Calculated properties

Compound & Symmetry & System & Theory & Remark & Result & observed \\
\hline
ScHf2Zr2 & C2/m & - & PBEsol & - & theoretical band gap 0.00 eV & - \\
ZnBr$_3$ & C2 & with the lattice vectors of HgBr$_3$ & PBEsol & - & theoretical band gap 2.35 eV & - \\
ZnMn₂Y & R3m & - & PET-OMat-S (machine-learned potential) & - & volume 18.6 Å³/atom & - \\
Ba$_2$LaBiO$_6$ & R-3 & - & HSE06 & - & theoretical band gap 3.65 eV & Ba2LaBiO6 (C2/m): band gap 1.6 eV (optical absorption) \\
Ca$_2$In$_4$S$_5$O$_3$ & Cm & - & LDA & doubtful: it includes the strain energy of another functional's geometry & formation energy -1.48 eV/atom & - \\
VPd3 & Pm-3m & +1.6% biaxial strain in the (111) plane & HSE06 & not the ground state & magnetic moment 0.46 μB/atom & - \\
Mg$_2$CdZnS$_4$ & R3m & - & MGGAC & - & theoretical smallest direct gap 2.373 eV & - \\
In$_2$Al$_2$N$_3$As & Pmm2 & - & PET-OMAD-S (machine-learned potential) & - & formation energy -0.45 eV/atom & - \\